Calculated properties

According to HSE06, CsRbSn2O3 [R-3m] has a computed bandgap energy of 1.83 eV.

At the HSE06 level, Li10PbHg5Sn4Te20 [I-4] shows a computed bandgap energy of 1.03 eV.

According to r2SCAN, MgSe2 [Pnnm] has a computed bandgap energy of 1.48 eV.

According to r²SCAN+rVV10, Ra5Sb4Te3 [C2/m] has a computed bandgap energy of 0.00 eV.

At the GW (G₀W₀@r²SCAN) level, Sn3WTe5 [Pc] (start: r²SCAN) shows a computed bandgap energy of 0.86 eV.

According to HSE06, NaCa3SiS3 [P-42m] has a computed bandgap energy of 0.54 eV.

At the HSE06 level, CsSnF3 [R3m] shows a computed bandgap energy of 4.26 eV.

According to GW (G₀W₀@HSE06), cinnabar HgTe (start: HSE06) has a computed bandgap energy of 1.07 eV. As measured, HgTe (F-43m) has a band gap of 0 eV (a semimetal, at an unstated temperature).